formula, symmetry, system, theory, remark, result, measured
KNaH4N2, #6, at 1.5 GPa, r2SCAN meta-GGA, -, a 4.369 Å; b 3.521 Å; cell length c 5.765 Å; D_calc 1.776 g cm⁻³; average nearest-neighbor distance 1.393 Å; shortest bond length from N to its first coordination sphere 1.023 Å, -
Ag2S, Cmcm, +1.2% biaxial strain in the (100) plane, DFT (PBEsol), -, energy relative to the unstrained structure 0.136 meV/atom; average of the two in-plane principal stresses (tension taken as positive) 0.148 GPa, -
BaCoF4, Cmc21, -0.5% biaxial strain in the (001) plane, MACE-MPA-0 (machine-learned potential), -, average volume per atom 16.2 A^3/atom, "unstrained BaCoF4 (Cmc21): volume = 15.11 Å³/atom (296 K, diffraction)"
NaGeI3, Pm-3m, -, r2SCAN meta-GGA, -, average volume per atom 39.9 A^3/atom, -
BaZr3O6, #123, on the lattice of BaTi3O6, DFT (PBEsol), -, average nearest-neighbor distance 2.078 Å; average distance from the Zr site to its first coordination shell 2.278 Å, -
SnGe5N8, #166, -1.6% biaxial strain in the (11-20) plane, r2SCAN meta-GGA, -, a 5.843 Å; cell length c 14.36 Å; D_calc 6.885 g cm⁻³; average nearest-neighbor distance 1.922 Å; shortest bond length from Ge to its first coordination sphere 1.865 Å; longest Ge bond length in the first coordination shell 2.030 Å, -
TiTa3O8, #10, -, vdW-DF2, doubtful: it includes the strain energy of another functional's geometry, ΔE_f -3.12 eV atom⁻¹, -
Sc3GaN4, R-3m, -, DFT (PBEsol), -, average volume per atom 10.7 A^3/atom, -
Hf2Ti3N5, #12, "+2.25% uniaxial strain along [001], other dimensions held", r2SCAN meta-GGA, -, density of states within about 0.2 eV of the Fermi energy 0.387 states/eV per atom; energy relative to the unstrained structure 7.176 meV/atom; applied uniaxial stress (σ > 0 for tension) 10.00 GPa, -
Ti3B2Si, #194, -, PET-OMAD-S (machine-learned potential), -, average volume per atom 12.8 A^3/atom, -
ZrVAl6, #123, +0.75% shear strain between [110] and [001], MACE-MPA-0 (machine-learned potential), -, energy relative to the unstrained structure 0.218 meV/atom; shear stress component 0.593 GPa, -
AuGaF4, #65, -, r²SCAN+D3(BJ), -, average volume per atom 14.6 A^3/atom, -
moncheite (PtTe2), -, -, rev-vdW-DF2, without LO-TO splitting, top zone-centre optical mode 164 cm⁻¹, -
RbO4Cl, #216, -, rev-vdW-DF2, -, calculated band gap 4.67 eV, -
In5AlP5As, #156, "+2.4% uniaxial strain along [1-100], other dimensions held", DFT (PBEsol), doubtful: the gap is so narrow that the bands may be inverted, directionally averaged hole effective mass (harmonic mean) 0.108 m_0, -
Mg2SnCdSe4, #123, -, DFT (PBEsol), -, D_calc 5.482 g cm⁻³; average nearest-neighbor distance 2.766 Å; a 4.004 Å; cell length c 11.25 Å; mean distance d_avg of the 6 nearest atoms from the Se site 2.825 Å, -